| Crystal | Space group | System | Functional | Mean atomic volume [Å^3/atom] | experiment |
|---|---|---|---|---|---|
| AsOF | P21, monoclinic | started as P21 | vdW-DF3-opt2 | 16.3 | - |
| CTe2 | Pbcn, orthorhombic | +1.2% biaxial strain in the (001) plane | rVV10 | 34.1 | - |
| MoRu3NiSi7 | Pmm2, orthorhombic | - | r2SCAN meta-GGA | 14.8 | - |
| Cu5Co7 | P3m1, trigonal | - | GGA-PBEsol | 10.8 | - |
| Cd2Zn4S2TeSe3 | Cm, monoclinic | +2% uniaxial strain along [001] | GGA-PBEsol | 24.2 | - |
| RuPd2Pt6 | Immm, orthorhombic | - | GGA-PBEsol | 14.7 | - |
| MnB | Cmcm | +0.8% biaxial strain in the (010) plane | GGA-PBEsol | 8.1 | unstrained MnB (Pnma): volume 8.58 Å³/atom (diffraction) |
| chalcopyrite AgGaS2 | I-42d, tetragonal | - | SOGGA11 | 22.1 | volume 21.15 Å³/atom (diffraction) |
| Ti2CN | P-3m1, trigonal | - | r2SCAN meta-GGA | 9.9 | - |
| Hf2RuAl3 | P63/mmc, hexagonal | +3.6% uniaxial strain along [11-20] | HSE06 hybrid DFT | 17.0 | - |
| Sc4InSeS2 | P2/m, monoclinic | - | HSE06 hybrid DFT | 19.9 | - |
| Hf5ZrC2P2 | Amm2, orthorhombic | - | PET-OMat-S (machine-learned potential) | 16.1 | - |
| Mo5Ru3Ni2 | Cm | at 10 GPa | HSE06 hybrid DFT | 13.3 | - |
| TiVCr2N4 | Pmmm, orthorhombic | - | PET-OMat-S (machine-learned potential) | 9.0 | - |
| ZrB12 | Fm-3m, cubic | +2.4% biaxial strain in the (111) plane | GGA-PBEsol | 8.0 | unstrained ZrB12 (Fm-3m): volume 7.81 Å³/atom (140 K, diffraction) |
| Cu2ZnSnS4 | I-42m | +0.75% uniaxial strain along [110] | MACE-MPA-0+D3(BJ) (machine-learned potential) | 19.6 | unstrained Cu2ZnSnS4 (I-4): volume 20.02 Å³/atom (293 K, diffraction) |
| ordered Ta0.5Nb0.5Sn2 | I422, tetragonal | +4.5% biaxial strain in the (110) plane | r2SCAN meta-GGA | 23.8 | - |
| MoCoPt2 | P4/mmm | - | PET-OMat-S (machine-learned potential) | 14.3 | - |
| Mn3GeSn2 | P6/mmm, hexagonal | spins alternating (0001) planes | GGA-PBEsol | 17.0 | - |
| rhombohedral perovskite KNbO3 | - | +2% biaxial strain in the (10-10) plane | PET-OMat-S (machine-learned potential) | 14.1 | unstrained KNbO3 (P4mm): volume 12.98 Å³/atom (diffraction) |
| TiTaRe3 | Fmm2 | -3.6% biaxial strain in the (001) plane | r2SCAN meta-GGA | 14.8 | - |
| HfPt2Se6 | C2/m, monoclinic | - | r2SCAN+rVV10 | 23.0 | - |
| Co7Ag | P-6m2 | +2.4% uniaxial strain along [11-20] | MACE-MPA-0 (machine-learned potential) | 11.9 | - |
| ordered Nb3In0.25Al0.75 | Pmmm, orthorhombic | +1.5% uniaxial strain along [010] | SevenNet-l3i5 (machine-learned potential) | 18.1 | - |